First-principles data

## rhombohedral SnSi₄C₃Ge₂ [R3m]
GFN1-xTB (tight binding) results
bulk modulus: 113 GPa

## orthorhombic hafnium orthosilicate [Cmmm], in the GeSiO₄ lattice
PBEsol results
theoretical smallest direct gap: 1.840 eV

## orthorhombic magnesium zinc oxide Mg₂ZnO₃ [Immm], (010) in-plane biaxial strain of -1.6%
rigid-ion Morse (force field) results
energy relative to the unstrained cell: 5.386 meV/atom
mean in-plane stress, positive in tension: -6.009 GPa

## orthorhombic Al₂In₂BiAs₂Sb [Pmm2], under uniaxial strain of -3% in the [010] direction
PBE results
theoretical band gap: 0.00 eV

## rutile (titania)
PBE results
shear modulus (Hill average): 109.1 GPa
Young's modulus (Hill average): 278.5 GPa
elastic constant C11: 258.2 GPa
elastic constant C12: 169.2 GPa
elastic constant C13: 147.1 GPa
observed: shear modulus 111 GPa (rutile), Young's modulus 290 GPa (rutile), C11 284.2 GPa (rutile, single crystal, 100 K), C12 176 GPa (rutile, single crystal, 293 K), C13 149.57 GPa (rutile, single crystal, 298 K)

## tetragonal ordered AlP₀.₄As₀.₆ [I4̄m2]
PBEsol results
volume: 21.9 Å³/atom

## cubic Ag₃Sn intermetallic [Pm3̄m]
PBE results
elastic constant C44: 25.27 GPa
Drude plasma energy (mean over directions): 7.768 eV
resistivity times mean free path, ρλ (mean over directions): 9.694 10⁻¹⁶ Ω m²
Poisson's ratio (Hill average): 0.381
longitudinal speed of sound in a polycrystal: 3.353 km/s
transverse speed of sound in a polycrystal: 1.469 km/s

## orthorhombic CrGeTe₂ [Pnnm], biaxially strained by +1.6% in the (001) plane, cell otherwise fixed
BLYP results
magnetic moment: 1.00 μB/atom

## rhombohedral lead titanium oxide [R3m]
PBE0 results
theoretical smallest direct gap: 4.147 eV

## monoclinic strontium aluminum hafnium oxide SrAl₆HfO₁₂ [C2], (001) in-plane biaxial strain of -0.75%
PBE results
electron effective mass: 0.62 m_e

## orthorhombic Ti₃Sn, under uniaxial strain of +1% in the [010] direction
r2SCAN results
density of states within about 0.2 eV of the Fermi level: 0.851 states/eV per atom
energy relative to the unstrained cell: 0.580 meV/atom
uniaxial stress, positive in tension: 1.443 GPa

## rhombohedral sodium silver antimonide NaAg₄Sb₂ [R3̄m]
PBEsol results
lattice constant a: 4.637 Å
lattice constant c: 24.68 Å
density: 7.566 g/cm³
mean distance to the nearest neighbour: 2.856 Å
shortest distance from Ag to its first shell of neighbours: 2.768 Å
longest distance from Ag to its first shell of neighbours: 3.491 Å

## cubic Os₂FeSn intermetallic [Fm3̄m]
PBEsol results
formation energy: 0.41 eV/atom

## monoclinic GeHf₂N₄ [Pm]
PBEsol results
remark: doubtful
hole mass (harmonic mean over directions): 2.173 m_e

## orthorhombic InSbTe₃ [Amm2]
PBE results
formation energy: -0.16 eV/atom

## tetragonal MgSc₂Ga₂ intermetallic [P4/mbm]
r2SCAN results
volume: 19.9 Å³/atom
observed: volume 20.07 Å³/atom (293 K, diffraction)